{"compound": "MgGa2GeN4", "space_group": "I-42m", "method": "DFT-HSE06", "theoretical min. direct gap [eV]": 3.43, "theoretical band gap with SOC [eV]": 3.43}
{"compound": "Na₂NiRh₂S₆", "space_group": "C2/m", "method": "DFT-r2SCAN", "theoretical min. direct gap [eV]": 0.86}
{"compound": "IrPTe", "space_group": "Pbca", "method": "DFT-HSE06", "theoretical min. direct gap [eV]": 1.60, "theoretical band gap with SOC [eV]": 1.53, "theoretical Eg^dir (with SOC) [eV]": 1.60}
{"compound": "Li4PtRhO6", "space_group": "C2", "method": "DFT-r2SCAN", "theoretical min. direct gap [eV]": 0.34, "theoretical band gap with SOC [eV]": 0.18}
{"compound": "CoGaRhS₄", "space_group": "P4₁22", "method": "DFT-HSE06", "theoretical min. direct gap [eV]": 0.81}
{"compound": "Co₂Li₁₁O₈", "space_group": "Pmm2", "method": "r²SCAN+U", "theoretical min. direct gap [eV]": 1.06}
{"compound": "Al₂O₅Si", "space_group": "Pm", "method": "DFT-HSE06", "theoretical min. direct gap [eV]": 6.17, "theoretical band gap with SOC [eV]": 6.17, "expt.": "Al2O5Si (Pnma): band gap = 9.1 eV (single crystal, XPS valence edge plus core-level electron energy loss onset)"}
{"compound": "C₁₂H₁₂CuN₁₂", "space_group": "C2/c", "method": "DFT-HSE06", "theoretical min. direct gap [eV]": 2.71}
{"compound": "AgCuO₄Y₂", "space_group": "P6̄m2", "method": "DFT-HSE06", "theoretical min. direct gap [eV]": 3.85, "theoretical band gap with SOC [eV]": 3.39}
{"compound": "FNbO₂", "space_group": "Imma", "method": "DFT-HSE06", "theoretical min. direct gap [eV]": 3.52, "theoretical band gap with SOC [eV]": 3.45, "expt.": "FNbO2 (ReO3 type, Pm-3m): optical gap = 3.1 eV (diffuse reflectance); FNbO2 (alloy, Pm-3m): band gap = 3.1 eV (diffuse reflectance)"}
{"compound": "Ag₃P₂S₈Y", "space_group": "C2/c", "method": "DFT-HSE06", "theoretical min. direct gap [eV]": 3.06, "theoretical band gap with SOC [eV]": 2.99}
{"compound": "C₇H₇CoNO₆", "space_group": "C2/c", "method": "r²SCAN+rVV10", "theoretical min. direct gap [eV]": 1.80}
{"compound": "CdEuO₇P₂", "space_group": "P1̄", "method": "DFT-HSE06", "theoretical min. direct gap [eV]": 1.57}
{"compound": "CaLaCuTe3", "space_group": "Cmcm", "method": "DFT-HSE06", "theoretical min. direct gap [eV]": 1.59, "theoretical band gap with SOC [eV]": 1.06, "theoretical Eg^dir (with SOC) [eV]": 1.40}
{"compound": "F₆PuTl₂", "space_group": "P4₂/mnm", "method": "DFT-HSE06", "theoretical min. direct gap [eV]": 3.35}
{"compound": "AcN₃W", "space_group": "R3c", "method": "DFT-HSE06", "theoretical min. direct gap [eV]": 1.94, "theoretical band gap with SOC [eV]": 1.72, "theoretical Eg^dir (with SOC) [eV]": 1.84}
{"compound": "C₉H₇BrO₂", "space_group": "P1", "method": "DFT-HSE06", "theoretical min. direct gap [eV]": 3.70, "theoretical band gap with SOC [eV]": 3.62}
{"compound": "HgO₇P₂Zn", "space_group": "C2", "method": "DFT-HSE06", "theoretical min. direct gap [eV]": 4.62, "theoretical band gap with SOC [eV]": 3.85, "theoretical Eg^dir (with SOC) [eV]": 4.58}
{"compound": "Ca3NiCl8", "space_group": "R-3m", "method": "DFT-HSE06", "theoretical min. direct gap [eV]": 4.53}
{"compound": "K₄NpS₅", "space_group": "I4/m", "method": "DFT-HSE06", "theoretical min. direct gap [eV]": 1.53}
{"compound": "C₁₄H₁₂CdN₈S₂", "space_group": "C2/c", "method": "DFT-HSE06", "theoretical min. direct gap [eV]": 4.67, "theoretical band gap with SOC [eV]": 4.63}
{"compound": "AlFeOsTa", "space_group": "F4̄3m", "method": "DFT-r2SCAN", "theoretical min. direct gap [eV]": 0.82, "theoretical band gap with SOC [eV]": 0.43}
{"compound": "AmCO₅Rb", "space_group": "P6₃/mmc", "method": "DFT-HSE06", "theoretical min. direct gap [eV]": 2.53}
{"compound": "Co₂H₁₂Ra₃", "space_group": "P3̄m1", "method": "DFT-HSE06", "theoretical min. direct gap [eV]": 4.26, "theoretical band gap with SOC [eV]": 4.07, "theoretical Eg^dir (with SOC) [eV]": 4.14}